DFT results

With CHGNet 0.3.0 (machine-learned potential), we obtain for InGaAs2 [No. 156] a modulus of rigidity (Hill average) of 2.46 GPa, a Young's modulus (Voigt–Reuss–Hill average) of 7.25 GPa, a C11 of 47.17 GPa, a C12 of 43.03 GPa, a C13 of 36.64 GPa and a C33 of 57.89 GPa.
Calculations on HfZrO4 [No. 115] (+1.2% biaxial strain in the (001) plane) with HSE06 yield a theoretical bandgap energy of 5.67 eV.
With HSE06, we obtain for In2Ga2P3F3 [No. 146] a theoretical bandgap energy of 0.00 eV.
Calculations on CsCoGaF6 [No. 74] with PBE+U yield a heat of formation of -2.85 eV per atom.
With PBE, we obtain for tetragonal K2SnCl6 [No. 128] (-1.5% uniaxial strain along [001]) an electron effective mass of 0.68 m_e.
Calculations on Y-123 (YBa2Cu3O7) (+2% uniaxial strain along [100]) with r2SCAN (remark: doubtful) yield a N(E) within ~0.4 eV of EF of 0.290 states/eV per atom and an elastic strain energy of 2.083 meV/atom.
With r2SCAN, we obtain for Cu6ZnBi [No. 25] a V/N of 13.9 Å³/atom.
Calculations on MgGeO3 [No. 140] (at 10 GPa) with PBE yield a V/N of 9.4 Å³/atom. Experiment gives MgGeO3 (C2/c) at ambient pressure a volume of 10.88 Å³/atom (293 K, diffraction).